Calculated properties

AlGaAs2 on GaAs at −0.5% strain, cation first by DFT (PBEsol) -> unsigned barrier strain 0.632 %
orthorhombic HfNF (space group No. 69) by r²SCAN+rVV10 -> heat of formation -2.88 eV atom⁻¹
spinel Mg₂SiO₄ by r2SCAN meta-GGA -> shear modulus G 129 GPa, Young's modulus (Y) 316 GPa [measured: shear modulus = 119 GPa (ringwoodite, anhydrous); Mg2SiO4 (Pnma): Young's modulus = 198 GPa (296 K, from the bulk modulus and Poisson's ratio measured by Chung)]
monoclinic LiSi₂As₃ (space group No. 9) by the study of doping limits (r²SCAN, against HSE06's band edges) -> depth of the n-type pinning level below the bottom of the conduction band -0.09 eV, p-type doping limit above the VBM -0.03 eV
rhombohedral ZrI (space group No. 166) by optB86b-vdW -> ρ 6.27 g/cm^3, E_compound − E_competing phases 52 meV atom⁻¹, total density of states (TDOS) at EF 0.20 per eV per atom
Ga-doped Si (5×10¹⁶ cm⁻³) under a strain of +0.27% by VASP (r²SCAN) -> binding energy (BE) 44.0 meV, square root of the mean-square radius 2.52 nm, carrier freeze-out temperature 144 K
germanium (dopant: gallium, concentration: 10^19.6 atoms/cm³, growth temperature: 720 °C) by VASP (PBEsol with hybrid band edges) -> common logarithm of the number of holes per cubic centimeter 19.60, acceptor level EA 0.00817 eV, supersaturation of the dopant -0.502 eV
fourfold vacancy beside Ge in Y2O3 at Δμ(O) = −4 eV by VASP (PBEsol, Makov-Payne) -> thermodynamic trap depth for the first electron 2.09 eV, optical ionization energy of the first trapped electron 3.65 eV
baddeleyite-type NbON (space group No. 14) by r2SCAN meta-GGA -> heat of formation -1.99 eV atom⁻¹
tetragonal Na₅Sr₂Sb₃ (space group No. 139) by DD-r²SCANH with spin-orbit coupling -> calculated bandgap 1.69 eV
tetragonal LiAgO₂ (space group No. 127) by r2SCAN meta-GGA -> heat of formation -0.81 eV atom⁻¹
tetragonal CsRh₂P₂ (space group No. 139) by r²SCAN+rVV10 -> total magnetic moment per atom 0.00 Bohr magnetons per atom
Lu2HfO4I2 (space group P-3m1) by r²SCAN+D4 -> volume 18.3 Å^3/atom
monoclinic K₂Ag₂Ca₃Br₁₀ (space group No. 12) by r²SCAN+rVV10 -> volume 30.4 Å^3/atom
LaRhIn2 (space group Cmcm) by r2SCAN meta-GGA -> ρ 8.43 g/cm^3, E_compound − E_competing phases -47 meV atom⁻¹, cohesion energy 4.31 eV atom⁻¹, total density of states (TDOS) at EF 0.40 per eV per atom
cubic Y₂HgS₄ (space group No. 227) by r²SCAN+rVV10 -> total magnetic moment per atom 0.00 Bohr magnetons per atom